Simulation summary

With DFT (PBE), we obtain for Ge2Na (P-3m1) (on the lattice of SrGe2) (remark: without LO-TO splitting) an ω_max(Γ) of 224 cm⁻¹. Calculations on AlTa (P3m1) (on the lattice of AlW) with DFT (PBEsol) yield a density of electronic states g(E) within roughly 0.2 eV on either side of the Fermi level of 0.717 states/eV per atom. Calculations on O6PbSnSr2 (Pmm2) (on the lattice of Sr2SnTiO6) with DFT (PBEsol) yield an average nearest-neighbor distance ⟨d_NN⟩ of 2.106 Å and an average Pb-site bond length (6 nearest neighbors) of 2.022 Å. Calculations on Pb2TiTaO6 (P4/mmm) with MACE-MPA-0 (machine-learned potential) yield a bulk modulus K of 158 GPa. Calculations on AgNa2Sn (P63/mmc) (on the lattice of Na2MgSn) with DFT (PBE) yield a calculated E_g of 0.00 eV. With DFT (PBE), we obtain for cubic perovskite O3SrTi (+1.5% uniaxial strain along [001]) a strain energy of 2.052 meV/atom and a σ_uniaxial (tensile > 0) of 3.697 GPa. Calculations on a 2D sheet of Sb2Te3 (+1.5% biaxial strain in its plane) with HSEsol yield an E_vac − E_CBM of 4.66 eV. With DFT (PBEsol), we obtain for FeH6Mg2 (Fm-3m) a cell volume per atom of 7.1 Å³ per atom. In experiments on FeH6Mg2 (Fm-3m), the volume is 7.38 Å³/atom (diffraction). Calculations on beta-HgS (F-43m) with DFT (PBEsol) yield a modulus of rigidity (Hill average) of 15.79 GPa, a Hill-averaged Young's modulus of 43.62 GPa, a single-crystal elastic constant C11 of 71.65 GPa, a single-crystal elastic constant C12 of 55.91 GPa, a single-crystal elastic constant C44 of 25.10 GPa and a ν_VRH of 0.381. In the lab, it shows a C11 of 81.3 GPa (cubic), a C12 of 62.2 GPa (β, 300 K) and a C44 of 26.4 GPa (β, 300 K). With DFT (PBEsol), we obtain for BC8 Sn (at 2.5 GPa) a density of electronic states g(E) within roughly 0.2 eV on either side of the Fermi level of 0.285 states/eV per atom. With DFT (PBE), we obtain for BP (R-3m) a heat of formation of -0.33 eV atom⁻¹. In experiments on BP (F-43m), the formation enthalpy is -115.5 kJ/mol (298 K, fluorine combustion calorimetry). Calculations on LuRbSe2 (R-3m) (+6.75% shear strain between [11-20] and [1-100]) with HSE06@PBE yield a calculated lowest direct bandgap of 3.227 eV. With r²SCAN+D4, we obtain for CuAu-I ordered InGaAs2 (P-4m2) a lowest zone-center optical phonon frequency (negative if imaginary) of 57.71 cm⁻¹. With GLLB-SC, we obtain for GaB2N2P (P3m1) (at 16 GPa) a hole effective mass (harmonic mean over directions) of 0.372 m₀. Calculations on S4SnW (Imma) (-3% biaxial strain in the (001) plane) with MACE-MPA-0 (machine-learned potential) yield a strain energy of 13.34 meV/atom and a mean in-plane stress σ_∥ (positive = tensile) of -3.436 GPa. Calculations on Zn2Ga3AlO8 (R-3m) (-0.75% biaxial strain in the (0001) plane) with PET-OMat-S+D3(BJ) (machine-learned potential) yield a strain energy of 1.338 meV/atom and a mean in-plane stress σ_∥ (positive = tensile) of -2.808 GPa. With r2SCAN meta-GGA, we obtain for ZrTi3Si4 (P21/m) (+0.75% uniaxial strain along [010]) an a-axis length of 6.627 Å, a b of 3.704 Å, a lattice parameter c of 10.16 Å, a D_calc of 4.623 g cm⁻³, an average nearest-neighbor distance ⟨d_NN⟩ of 2.509 Å and a smallest first-neighbour distance of zirconium of 2.644 Å. Calculations on Ge2O8SiZr (Imm2) (at 4 GPa) with r2SCAN meta-GGA yield an a-axis length of 6.211 Å, a b of 6.390 Å, a lattice parameter c of 5.873 Å, a D_calc of 5.593 g cm⁻³ and an average nearest-neighbor distance ⟨d_NN⟩ of 1.838 Å. Calculations on TaW2 (Fmmm) (+0.75% biaxial strain in the (001) plane) with SevenNet-0 (machine-learned potential) (remark: without LO-TO splitting) yield an ω_max(Γ) of 170 cm⁻¹. With DFT (PBEsol), we obtain for Ni2Pt2GeSi3 (Pm) (at 5 GPa) a density of electronic states g(E) within roughly 0.4 eV on either side of the Fermi level of 0.273 states/eV per atom. Calculations on half-Heusler FeSbTa (+1.5% uniaxial strain along [110]) with DFT (PBE) yield a low-frequency dielectric constant of 37.2. Calculations on CrCsO7Ta2 (Pmc21) with r2SCAN meta-GGA yield a net spin moment of 0.27 Bohr magnetons per atom. Calculations on CdI2-type Se2Sn (+2% uniaxial strain along [1-100]) with rev-vdW-DF2 yield a cell volume per atom of 27.0 Å³ per atom. In experiments on unstrained Se2Sn (P-3m1), the volume is 25.64 Å³/atom (diffraction). Calculations on AlTi (P-6m2) with r2SCAN meta-GGA (remark: without LO-TO splitting) yield an ω_max(Γ) of 346 cm⁻¹. Calculations on O4RuTi (P-421m) with SevenNet-0 (machine-learned potential) yield a cell volume per atom of 10.9 Å³ per atom. With r2SCAN meta-GGA, we obtain for Hf3MoN2 (Amm2) (+3.6% uniaxial strain along [001], other dimensions held) a density of electronic states g(E) within roughly 0.2 eV on either side of the Fermi level of 0.508 states/eV per atom. Calculations on AuBiCl4 (C2/m) with RPBE (remark: doubtful: it includes the strain energy of another functional's geometry) yield a heat of formation of -0.57 eV atom⁻¹. With rev-vdW-DF2, we obtain for BiLi4Nb2O12Ta (R3) (+1.5% uniaxial strain along [0001]) an effective mass of electrons of 2.32 m₀. With HSE06@PBE, we obtain for MgS2Sn (P4mm) (at 2 GPa) a calculated E_g of 0.57 eV. With MACE-MPA-0 (machine-learned potential), we obtain for CuPt-ordered GaAlAs2 (R3m) (remark: without LO-TO splitting) an ω_max(Γ) of 330 cm⁻¹. Calculations on Mo with DFT (PBE) yield a density of electronic states g(E) within roughly 0.2 eV on either side of the Fermi level of 0.636 states/eV per atom, a Fermi velocity averaged over the Fermi surface of 7.658 10⁵ m/s, a modulus of rigidity (Hill average) of 117.5 GPa, a Hill-averaged Young's modulus of 305.9 GPa, a single-crystal elastic constant C11 of 453.9 GPa and a single-crystal elastic constant C12 of 158.4 GPa. When it is measured, the shear modulus is 123 GPa (treated as isotropic solid), the Young's modulus is 324 GPa (bcc), the C11 is 460 GPa (bcc) and the C12 is 176 GPa (bcc). Calculations on MoW7 (P-4m2) (+2% uniaxial strain along [110], other dimensions held) with PET-MAD-S 1.6 (machine-learned potential) yield a strain energy of 7.314 meV/atom and a σ_uniaxial (tensile > 0) of 7.134 GPa.